Simulation summary

ZnTe (space group Pnma, No. 62) was studied in HSE06+D3(BJ), where its volume equals 27.3 Å^3/atom. Experimentally, ZnTe (F-43m) has a volume of 28.08 Å³/atom (diffraction).

Au5AgSb (space group P4/mmm, No. 123) was studied in rSCAN, where its average DOS within approximately ±0.2 eV of the Fermi level equals 0.390 states/eV per atom.

W2RuCo2Si4 (space group P3m1, No. 156) was studied in DFT-r2SCAN, where its a equals 3.940 angstrom, its lattice parameter c equals 9.640 angstrom, its crystallographic density D_x equals 8.956 g cm⁻³ and its ⟨d_NN⟩ equals 2.381 angstrom.

C6H6O4 (space group P21, No. 4) (at 4 GPa) was studied in r²SCAN+D3(BJ), where its volume equals 7.7 Å^3/atom. When C6H6O4 (P21) at ambient pressure is measured, the volume is 9.73 Å³/atom (173 K, diffraction).

Fe4CoIn2 (space group R-3m, No. 166) was studied in DFT (LDA), where its average DOS within approximately ±0.2 eV of the Fermi level equals 0.675 states/eV per atom, its DOS spin polarization near E_F equals -17.07 % and its maximum atom-resolved spin moment equals 2.283 Bohr magnetons.

Within DFT-PBEsol, CaGa2Te4 (space group P-42m, No. 111) is found to have an electron effective mass m* of 0.15 m₀.

Within DFT-r2SCAN, ordered GeS0.4Se0.2Te0.4 (space group R-3m, No. 166) (remark: doubtful: the gap is so narrow that the bands may be inverted) is found to have an electron effective mass m* of 0.12 m₀.

W3NbS6Te2 (space group Imm2, No. 44) (on the lattice of W3VS6Te2) was studied in r²SCAN+D3(BJ), where its average DOS within approximately ±0.4 eV of the Fermi level equals 0.282 states/eV per atom.

Within mBEEF, Nb2CoRu3 (space group Cmmm, No. 65) (remark: doubtful: it includes the strain energy of another functional's geometry) is found to have a formation energy of -0.20 eV/atom.

Co3Ni (space group I4/mmm, No. 139) (at 2 GPa) was studied in rMS-RPBEl, where its magnetic moment per atom equals 1.48 μB per atom.

MoRuCoSi3 (space group Pmm2, No. 25) was studied in PET-OMat-S (machine-learned potential), where its formation energy equals -0.28 eV/atom.

AlB2-type CrB2 (space group P6/mmm, No. 191) (+1% uniaxial strain along [0001]) was studied in rVV10, where its average DOS within approximately ±0.4 eV of the Fermi level equals 0.716 states/eV per atom, its maximum atom-resolved spin moment equals 1.387 Bohr magnetons, its strain energy per atom equals 0.786 meV/atom and its σ (uniaxial, tension positive) equals 3.183 GPa. Experimentally, CrB2 (P6/mmm) has an ordered moment of 0.5 μB (for Cr, in a cycloidal order, by neutron scattering, on a very thin sample).

delta-VN (at 4 GPa) was studied in DFT (LDA), where its average DOS within approximately ±0.2 eV of the Fermi level equals 0.758 states/eV per atom and its average band velocity magnitude at E_F equals 4.752 10⁵ m/s.

Within WC, In5GaP3As3 (space group Cm, No. 8) (remark: doubtful: it includes the strain energy of another functional's geometry) is found to have a formation energy of -0.22 eV/atom.

Within DFT-PBEsol, VO (space group F-43m, No. 216) (remark: not the ground state; doubtful) is found to have a volume of 11.3 Å^3/atom. Experiment gives VO (Fm-3m) a volume of 8.74 Å³/atom (diffraction).

scheelite-type LuVO4 (-2.4% biaxial strain in the (110) plane) was studied in DFT-r2SCAN, where its lattice parameter c equals 10.74 angstrom, its crystallographic density D_x equals 7.221 g cm⁻³, its ⟨d_NN⟩ equals 1.817 angstrom, its shortest center-to-vertex distance in the V coordination polyhedron equals 1.714 angstrom, its maximum first-shell V–neighbour separation r_max equals 1.742 angstrom and its strain perpendicular to the (110) plane equals 2.467 %. In the lab, LuVO4 (zircon-type, I41/amd) shows a density of 6.266 g/cm³ (single crystal, 296 K, X-ray density, single-crystal X-ray diffraction).

RhSn2 (space group Pnma, No. 62) (+3.6% shear strain between [001] and [100]) was studied in MACE-MPA-0 (machine-learned potential), where its strain energy per atom equals 2.758 meV/atom and its shear stress σ_s equals 1.165 GPa.

BaLiBi (space group P63/mmc, No. 194) (+3.6% shear strain between [0001] and [1-100]) was studied in GLLB-SC (remark: doubtful), where its electron effective mass m* equals 0.35 m₀.

Within DFT-PBEsol, full-Heusler FeCo2In is found to have an elastic tensor component C12 of 159.7 GPa, an elastic tensor component C44 of 101.6 GPa, a maximum atom-resolved spin moment of 2.840 Bohr magnetons, a Poisson's ratio (Hill) of 0.334, a polycrystalline longitudinal elastic wave velocity v_l of 5.440 km/s and a speed of sound (shear waves, polycrystal) of 2.717 km/s.

LiSbO3 (space group R-3c) was studied in DFT-r2SCAN, where its calculated band gap equals 2.81 eV.

Fe2Pt (space group P-3m1) (at 5 GPa) was studied in r²SCAN-L, where its average DOS within approximately ±0.2 eV of the Fermi level equals 1.091 states/eV per atom, its DOS spin polarization near E_F equals -74.97 % and its maximum atom-resolved spin moment equals 2.952 Bohr magnetons.

Ti3Ni4 (space group I4/mmm, No. 139) (on the lattice of Ti3Pd4) was studied in DFT-r2SCAN, where its ⟨d_NN⟩ equals 2.576 angstrom and its average Ni-site bond length (14 nearest neighbors) equals 2.872 angstrom.

ordered Sn0.5Ge0.125Si0.375 (space group P3m1, No. 156) (at 3 GPa) was studied in WC, where its average DOS within approximately ±0.2 eV of the Fermi level equals 0.260 states/eV per atom.

PbBi2Te2Se2 (space group P2/m, No. 10) (+1.5% uniaxial strain along [100]) was studied in r²SCAN+rVV10, where its electron effective mass m* equals 0.25 m₀.